## TaSi<sub>3</sub>C<sub>2</sub>Ge<sub>2</sub> (P-4m2)
vdW-DF2 results
volume: 16.1 Å³ per atom

## C<sub>4</sub>H<sub>8</sub>N<sub>2</sub>O<sub>2</sub>S (P-1)
r2SCAN+D4 results
volume: 9.4 Å³ per atom
lab value: volume = 9.64 Å³/atom (173 K, diffraction)

## WO<sub>3</sub> (Pbcn), -3% biaxial strain in the (001) plane
SevenNet-0 (machine-learned potential) results
volume: 13.7 Å³ per atom
lab value: unstrained WO3 (P21/c): volume = 13.24 Å³/atom (diffraction)

## Cu<sub>6</sub>Sn (R-3m)
DFT (r2SCAN) results
volume: 13.0 Å³ per atom

## CdAt<sub>2</sub> (P6<sub>3</sub>mc)
r2SCAN+rVV10 results
volume: 38.9 Å³ per atom

## SrPtCl<sub>6</sub> (R-3m)
HSE06+D3 results
remark: doubtful: it relaxed to a cell whose proportions differ from the given one's by over 8%
volume: 28.1 Å³ per atom

## CuSn<sub>2</sub>Te<sub>3</sub> (Immm)
DFT (r2SCAN) results
volume: 27.7 Å³ per atom

## CrSCl (Pmmn), +1% biaxial strain in the (001) plane
r2SCAN+rVV10 results
volume: 20.0 Å³ per atom

## Gd<sub>3</sub>Pb<sub>7</sub> (Cmmm)
PET-OMat-S (machine-learned potential) results
volume: 29.7 Å³ per atom

## Al<sub>2</sub>Zr<sub>2</sub>TeSe (P4mm), +2% biaxial strain in the (110) plane
PET-OMat-S (machine-learned potential) results
volume: 22.5 Å³ per atom

## AlIn<sub>3</sub>Se<sub>4</sub> (P1)
rev-vdW-DF2 results
volume: 28.6 Å³ per atom

## K2MnGeF6 (R-3), -1% biaxial strain in the (0001) plane
DFT-PBEsol results
volume: 15.3 Å³ per atom

## Pb<sub>3</sub>Zn<sub>3</sub>S<sub>2</sub>Se<sub>4</sub> (Cm)
DFT (r2SCAN) results
volume: 28.6 Å³ per atom

## Ge<sub>3</sub>SeTe<sub>2</sub> (Pmmn), -1% biaxial strain in the (100) plane
hybrid DFT (HSE06) results
volume: 25.4 Å³ per atom

## C<sub>5</sub>H<sub>8</sub>Te<sub>3</sub> (C2/c)
PET-MAD-S 1.6+D3(BJ) (machine-learned potential) results
volume: 15.8 Å³ per atom

## Cs3KAg2P2 (Pm)
TPSS results
volume: 34.0 Å³ per atom

## Y<sub>3</sub>C<sub>2</sub> (R-3m), +0.8% biaxial strain in the (11-20) plane
DFT (r2SCAN) results
volume: 21.8 Å³ per atom

## Ag<sub>3</sub>CuSe<sub>2</sub> (R32), -1.5% biaxial strain in the (11-20) plane
DFT (r2SCAN) results
volume: 21.0 Å³ per atom

## HfZrPt2AlBi (I-4)
DFT-PBEsol results
volume: 20.9 Å³ per atom

## AlB2-type ZrB<sub>2</sub>, +1% uniaxial strain along [0001]
DFT-PBEsol results
volume: 10.1 Å³ per atom
lab value: unstrained ZrB2 (P6/mmm): volume = 10.18 Å³/atom (diffraction)

## BaAu<sub>2</sub>SiS<sub>3</sub>Se (C2), C2 order with 40% unlike pairs
DFT-PBEsol results
volume: 24.3 Å³ per atom

## BaSr<sub>4</sub>SnS<sub>6</sub> (C2/m)
DFT (r2SCAN) results
volume: 28.2 Å³ per atom

## CaAg<sub>2</sub>SnSe<sub>4</sub> (I-42m)
DFT (LDA) results
volume: 27.9 Å³ per atom

## Sr2CoWO6 (Fm-3m)
PET-OMat-S (machine-learned potential) results
volume: 12.9 Å³ per atom
lab value: Sr2CoWO6 (P21/c): volume = 12.39 Å³/atom (diffraction)

## FePt2Co (Pmmm)
PET-OMat-S (machine-learned potential) results
volume: 13.1 Å³ per atom

## BaSrP2F10 (Imm2)
PET-MAD-S 1.6+D3(BJ) (machine-learned potential) results
volume: 15.8 Å³ per atom

## Cd2STe (R3m), R3m order with 25% unlike pairs
DFT (r2SCAN) results
volume: 30.1 Å³ per atom

## MgSn<sub>3</sub>O<sub>4</sub> (P4mm)
r2SCAN+D3(BJ) results
volume: 17.3 Å³ per atom

## MnIrNiAl (Pmmm)
HISS results
remark: doubtful: it relaxed to a cell whose proportions differ from the given one's by over 8%
volume: 13.2 Å³ per atom

## Ti<sub>2</sub>Cr<sub>2</sub>FeBi<sub>2</sub> (I4/m)
DFT-PBE results
volume: 18.3 Å³ per atom

## ZnCu2O3 (Cmmm)
DFT-PBEsol results
volume: 10.2 Å³ per atom

## Ga<sub>5</sub>As<sub>2</sub>Sb<sub>3</sub> (I-4m2), +1.6% uniaxial strain along [110]
DFT (r2SCAN) results
volume: 26.5 Å³ per atom